{"compound": "RhPt₂Zn", "space_group": "Cmmm", "system": "ε_biax = -1.5% in the (001) plane", "method": "HSE06", "mean atomic volume [A^3/atom]": 14.1}
{"compound": "TaWMo₂", "space_group": "Cmmm", "method": "EAM (force field)", "mean atomic volume [A^3/atom]": 16.2}
{"compound": "rock-salt ScS", "space_group": "Fm-3m", "method": "AM05", "remark": "without LO-TO splitting", "highest phonon wavenumber at q = 0 (without LO–TO splitting) [cm-1]": 323}
{"compound": "CaGa₂SiPN₃", "space_group": "Cm", "method": "OFR2", "remark": "doubtful", "orientationally averaged effective hole mass (harmonic average) [m_e]": 0.772}
{"compound": "CaMg", "space_group": "Pm3̄m", "method": "PET-OMat-S (machine-learned potential)", "mean atomic volume [A^3/atom]": 31.2}
{"compound": "NbAg₂Au", "space_group": "I4/mmm", "method": "PBEsol", "bulk modulus B0 [GPa]": 168}
{"compound": "LiNbIrTl", "space_group": "F4̄3m", "method": "TASK", "orientationally averaged effective hole mass (harmonic average) [m_e]": 0.291}
{"compound": "Mo₂TaVC₄", "space_group": "R3̄m", "method": "r2SCAN", "mean atomic volume [A^3/atom]": 10.2}
{"compound": "AgAl7", "space_group": "Fm-3m", "method": "PBEsol", "frequency of the lowest Γ-point optical mode (negative values denote imaginary frequencies) [cm-1]": 80.24, "electron-phonon coupling parameter": 0.423, "electron mean free path λ (300 K) [nm]": 12.72}
{"compound": "Ga3SeS", "space_group": "P2/m", "method": "r2SCAN", "remark": "without LO-TO splitting", "highest phonon wavenumber at q = 0 (without LO–TO splitting) [cm-1]": 218}
{"compound": "BaS3", "space_group": "P-421m", "system": "+0.5% biaxial strain in the (001) plane", "method": "HSE06", "calculated lowest direct bandgap [eV]": 2.518, "energy relative to the unstrained structure [meV per atom]": 0.247, "mean in-plane stress (negative in compression) [GPa]": 0.399, "expt.": "BaS3 (P-421m): optical gap 2.6 eV (give or take 0.1, at room temperature, from a Tauc plot of transmittance, on a polycrystalline film)"}
{"compound": "Ca3N2", "space_group": "P-3m1", "system": "+2.4% biaxial strain in the (10-10) plane", "method": "r²SCAN+D3(BJ)-ATM", "calculated electronic band gap [eV]": 2.18, "expt.": "unstrained Ca3N2 (α, anti-bixbyite, Ia-3): band gap 1.55 eV"}
{"compound": "HfVN₂", "space_group": "Pmmn", "system": "in the unit cell of HfTiN₂", "method": "r2SCAN", "average nearest-neighbour interatomic distance [angstrom]": 2.117, "average nearest-neighbor distance at the 6-coordinate V site [angstrom]": 2.195}
{"compound": "PdNiSb", "space_group": "F-43m", "method": "MACE-MPA-0 (machine-learned potential)", "formation energy from the elements [eV atom⁻¹]": -0.21}
{"compound": "LuPb", "space_group": "Cmcm", "method": "HSE06", "density of states N(E) averaged over approximately EF ± 0.2 eV [states/eV per atom]": 0.414, "Fermi velocity averaged over the Fermi surface [10⁵ m/s]": 6.290}
{"compound": "CsSnH", "space_group": "Ama2", "system": "applied [010]–[100] shear of +1.5%", "method": "DD-r²SCANH", "calculated lowest direct bandgap [eV]": 1.481}